Computed values

PBEsol predicts that K2NaRbAg2Bi2 (space group Pm) has a bulk elastic modulus of 18 GPa.
LDA (VWN) gives LaPtSb (space group P3m1) a calculated band gap of 0.00 eV.
When YCuO2 (phase not stated) is measured, the optical gap is 3.5 eV. M06-SX gives hexagonal delafossite YCuO2 a calculated band gap of 4.33 eV.
PBEsol predicts that CrMo2Fe6Si3 (space group Immm) has an E_f of -0.27 eV/atom.
HSE12 predicts that CdHgSeTe (space group R3m) (biaxially strained by +1% in the (0001) plane) has a calculated band gap of 0.46 eV.
DD-RSH-CAM gives B3P2Sb (space group Imm2) (under uniaxial strain of +3.6% in the [100] direction) a calculated minimum direct band gap of 1.403 eV.
MS-B86bl predicts that TaPd (space group P4/nmm) (under uniaxial strain of -1.6% in the [100] direction) has an atomic volume of 16.2 A^3/atom.
LDA gives BaSnTe2 (space group R-3m) a harmonic average of the effective mass of holes over crystal directions of 0.264 mₑ.
PBEsol predicts that Nb6NiAu (space group Pm-3) (remark: without LO-TO splitting) has a highest Γ-point phonon frequency of 261 cm^-1.
Experiment gives Ta2AlC (MAX phase, P63/mmc) a bulk modulus of 251 GPa. PET-OMat-S (machine-learned potential) predicts that Ta2AlC (space group R3m) has a bulk elastic modulus of 188 GPa.
rev-vdW-DF2 gives MgTaAu2 (space group I4/mmm) (lattice parameters set to MgTaIr2 values) a density of states N(E) averaged over approximately EF ± 0.2 eV of 0.529 states/eV per atom and a ⟨vF⟩ of 5.132 10⁵ m/s.
PBEsol gives Hf3Zn (space group Pm-3m) an E_f of -0.09 eV/atom.
PET-OMAD-S (machine-learned potential) gives In2Al2As3Sb (space group Amm2) an atomic volume of 26.9 A^3/atom.
HSE06 gives Ni2PdZn3 (space group P4/mmm) an atomic volume of 12.6 A^3/atom.
HSE03 gives CoAgSn4 (space group P4/mmm) an atomic volume of 22.5 A^3/atom.
Stillinger-Weber (force field) predicts that Hg2Zn2Se3Te (space group Cm) (biaxially strained by -1.2% in the (001) plane) has an E_strain of 2.138 meV/atom and a mean in-plane stress σ∥ (positive = tensile) of -1.081 GPa.
r2SCAN predicts that CsRbK2I4 (space group P2/m) (under 4 GPa pressure) has an atomic volume of 40.1 A^3/atom.
SevenNet-l3i5 (machine-learned potential) gives FeCo3 (space group R-3m) a frequency of the lowest Γ-point optical mode (negative values denote imaginary frequencies) of 107.0 cm^-1.
PET-OMat-S (machine-learned potential) predicts that Rb2PI5 (space group I4mm) has an E_f of -0.89 eV/atom.
PBEsol predicts that Pb3Ge5 (space group Pmm2) has an E_f of 0.23 eV/atom.
HSE06 predicts that In5As4Sb (space group I-4m2) has an atomic volume of 29.7 A^3/atom.
LDA gives TiFeNiAl (space group F-43m) (biaxially strained by +4.5% in the (001) plane) a density of states N(E) averaged over approximately EF ± 0.2 eV of 0.684 states/eV per atom, a ⟨vF⟩ of 3.069 10⁵ m/s, a maximum local spin moment of 0.000 Bohr magnetons, an E_strain of 34.71 meV/atom and a mean in-plane stress σ∥ (positive = tensile) of 11.89 GPa.
As measured, Al0.2In0.8P (P63mc) has a band gap of 1.8 eV (nanostructure, 300 K, broad cathodoluminescence peak assigned to the shell). HSE06 predicts that In4AlP5 (space group I-4m2) has a calculated band gap of 1.78 eV.
MACE-MPA-0 (machine-learned potential) gives Au3AgCu2 (space group P4/mmm) an atomic volume of 16.1 A^3/atom.
DD-r2SCANH gives Ca2HgI4 (space group R-3m) a calculated minimum direct band gap of 5.060 eV.
PET-OMAD-S (machine-learned potential) gives K2Zn2STe2 (space group C2/m) an elastic-constant Debye temperature TD of 187.8 K.
Experiment gives YVO4 (I41/amd) an optical gap of 4.0 eV (approximate absorption edge). evGW0@r2SCAN gives zircon-type YVO4 a calculated band gap of 5.64 eV.
In experiments on GaN (P63mc), the volume is 11.52 Å³/atom (diffraction). Tersoff (force field) gives GaN (space group R3m) an atomic volume of 11.4 A^3/atom.
PBEsol+D3(BJ) gives AlIn2B2As5 (space group Cm) (remark: doubtful: it includes the strain energy of another functional's geometry) a mixing energy relative to Al3B2As5 and In3B2As5 in the Imm2 structure of -2.205 meV/atom.
PBEsol predicts that Co5Al4Ge (space group P4/mmm) (+1% uniaxial strain along [001]) has an atomic volume of 11.4 A^3/atom.
PBEsol gives CdHg2ZnTe4 (space group P-4m2) (biaxially strained by -1% in the (110) plane) a calculated band gap of 0.00 eV.
r2SCAN gives Ba2CuAgO8 (space group P1) an atomic volume of 15.1 A^3/atom.